[rev-vdW-DF2] Nd3Ni13B2 (P6/mmm, #191): longitudinal sound velocity = 5.42 km/s, transverse acoustic velocity = 2.89 km/s, Debye temperature θD = 408 K [expt.: Debye temperature = 285.9 K (calorimetric)]
[rev-vdW-DF2] hcp Sc: longitudinal sound velocity = 5.70 km/s, transverse acoustic velocity = 3.28 km/s, Debye temperature θD = 376 K [expt.: longitudinal speed of sound = 5.57 km/s, transverse speed of sound = 3.07 km/s, Debye temperature = 360 K (compiled low-temperature limit)]